First-principles data

| Compound | Space group | Case | measured | Method | Remark | Result |
|---|---|---|---|---|---|---|
| tungsten molybdenum oxide W₃MoO₁₂ | I4mm, #107 | +1.6% strain applied along the [001] axis | - | DFT-PBEsol | doubtful | harmonic average of the effective mass of holes over crystal directions 1.630 mₑ |
| Ba₃SeTe₂ | P6̄m2, #187 | - | - | DFT-PBEsol | - | volume per atom 39.6 Å³ per atom |
| cuprite (Cu₂O) | - | - | volume 12.97 Å³/atom (diffraction) | PET-MAD-S 1.6 (machine-learned potential) | - | volume per atom 12.7 Å³ per atom |
| WMoO6 | P4cc | -0.75% uniaxial strain along [001] | - | DFT-PBEsol | - | energy relative to the unstrained structure 0.487 meV/atom; uniaxial normal stress (compression negative) -1.261 GPa |
| calcium manganese oxide CaMnO₃ | Pm3̄m, #221 | at p = 2.5 GPa | - | DFT-PBE | - | total magnetic moment per atom 0.00 μ_B/atom |
| magnesium titanium oxide MgTiO₃ | C2/m, #12 | - | MgTiO3 (geikielite, rhombohedral, R-3): formation enthalpy -1573 kJ/mol (298 K) | DFT-r2SCAN | - | E_f -3.21 eV atom⁻¹ |
| titanium niobium aluminum carbide Ti₃Nb₃Al₂C₄ | P3m1, #156 | - | - | DFT-r2SCAN | - | near-Fermi-level density of states (DOS, window half-width ≈ 0.4 eV) 0.342 states/eV per atom |
| KAu2Br3 | Cmcm | - | - | DFT-PBE | - | harmonic average of the effective mass of holes over crystal directions 0.895 mₑ |
| Li₈S₃O | Pm3̄m, #221 | biaxially strained by +1.5% in the (001) plane | - | DFT-r2SCAN | - | electron effective mass m* 0.47 mₑ |
| PbSnSTe | C2/m | -0.5% uniaxial strain along [010] | - | DFT-PBE | - | volume per atom 29.8 Å³ per atom |
| Mn2P2S3Se3 | R3 | +1% biaxial strain in the (0001) plane | - | r2SCAN+rVV10 | - | unit-cell parameter a 6.260 Å; cell parameter along the c axis 19.59 Å; mass per unit volume 3.783 g/cc; nearest-neighbor distance averaged over all atoms 2.216 Å; shortest center-to-vertex distance in the Mn coordination polyhedron 2.623 Å; largest Mn–ligand distance in the first coordination shell 2.726 Å |
| InSbO₄ | P3₁21, #152 | - | - | HSE06@PBE | - | calculated lowest direct bandgap 3.403 eV |
| diopside (CaMgSi₂O₆) | - | - | volume 10.97 Å³/atom (diffraction) | r2SCAN+rVV10 | - | volume per atom 10.9 Å³ per atom |
| intermetallic Ru₇Rh₃ | P3m1, #156 | biaxially strained by +3% in the (101̄0) plane | - | DFT-PBEsol | - | cell parameter along the c axis 21.96 Å; mass per unit volume 12.11 g/cc; nearest-neighbor distance averaged over all atoms 2.645 Å; shortest center-to-vertex distance in the Rh coordination polyhedron 2.675 Å; largest Rh–ligand distance in the first coordination shell 2.800 Å; strain perpendicular to the (101̄0) plane -1.880 % |
| B2 AuY | Pm3̄m, #221 | - | - | PET-OMat-S (machine-learned potential) | - | B0 82 GPa |
| cadmium cobalt oxide CdCo₂O₃ | P2₁/m, #11 | - | - | PBE+U | - | highest spin magnetic moment among all atomic sites 2.630 μ_B |
| intermetallic VAl | P6̄m2, #187 | biaxially strained by +1.5% in the (0001) plane | - | DFT-PBEsol | without LO-TO splitting | highest phonon wavenumber at q = 0 (without LO–TO splitting) 368 cm-1 |
| MgZnNBr | R3m | at 1.5 GPa | - | RPBE+D3 | - | calculated bandgap energy 1.14 eV |
| ZrN | P63/mmc | +1% uniaxial strain along [0001], other dimensions held | - | DFT-PBEsol | - | near-Fermi-level density of states (DOS, window half-width ≈ 0.2 eV) 0.275 states/eV per atom; energy relative to the unstrained structure 2.028 meV/atom; uniaxial normal stress (compression negative) 5.312 GPa |
| TlGa2As3 | I-4m2 | - | - | PET-OMat-S (machine-learned potential) | - | E_f -0.16 eV atom⁻¹ |
| zirconium hafnium oxide ZrHfO₄ | P2₁, #4 | - | - | DFT-r2SCAN | - | volume per atom 11.6 Å³ per atom |
| Cu₂BiSbS₄ | P2₁/m, #11 | -1.2% strain applied along the [010] axis | - | PET-OMat-S+D3(BJ) (machine-learned potential) | - | volume per atom 20.6 Å³ per atom |
| ZnGaAlO4 | Imma | - | - | MACE-MPA-0+D3(BJ) (machine-learned potential) | - | volume per atom 10.1 Å³ per atom |
| magnesium zinc oxide MgZn₃O₄ | P3m1, #156 | biaxially strained by -2% in the (0001) plane | - | DFT-PBEsol | - | volume per atom 11.6 Å³ per atom |